Formula	Space group	Case	Theory	Result	experiment
Fe3Pt2Pd	P4/mmm	-	optPBE-vdW	net magnetic moment 1.6 μB per atom	-
rock-salt CdS	Fm-3m	-	r²SCAN	lattice constant a 5.460 Å; density 5.896 g/cm³; mean distance to the nearest neighbour 2.730 Å; shortest distance from S to its first shell of neighbours 2.730 Å; longest distance from S to its first shell of neighbours 2.730 Å	a = 5.464 Å (powder); CdS (hexagonal, P63mc): density = 4.826 g/cm³ (single crystal, 298 K)
LaAg2Al2	#139	under uniaxial strain of +1% in the [110] direction	GGA-PBEsol	density of states within about 0.2 eV of the Fermi level 0.623 states/eV per atom; energy relative to the unstrained cell 0.365 meV/atom; uniaxial stress, positive in tension 0.641 GPa	-
PbSeS	Ima2	-	PET-MAD-S 1.6 (machine-learned potential)	formation energy -0.4 eV per atom	-